Simulation summary

GaCl (#63), +1.6% uniaxial deformation along [001] by optB88-vdW (remark: doubtful: the pseudopotential, basis or grid may have caused an error; without LO-TO splitting) => top zone-centre optical mode 307 1/cm
reidite (ZrSiO4) (I41/a) by rigid-ion Morse (force field) => volume per atom 9.9 Å³/atom; vs measured: volume 10.09 Å³/atom (diffraction)
ScGaIn2S6 (#6) by DFT-r2SCAN => lowest zone-center optical phonon frequency (negative if imaginary) 47.93 1/cm, ε∞ (isotropic average) 5.622, static refractive index n(0) averaged over directions 2.371
CaMg2P2 (#164) by DFT (LDA) => harmonic average of the effective mass of holes over crystal directions 0.324 mₑ, Hill-averaged shear modulus GH 46.29 GPa, E_VRH 112.1 GPa, stiffness matrix element C11 130.0 GPa, stiffness matrix element C12 43.40 GPa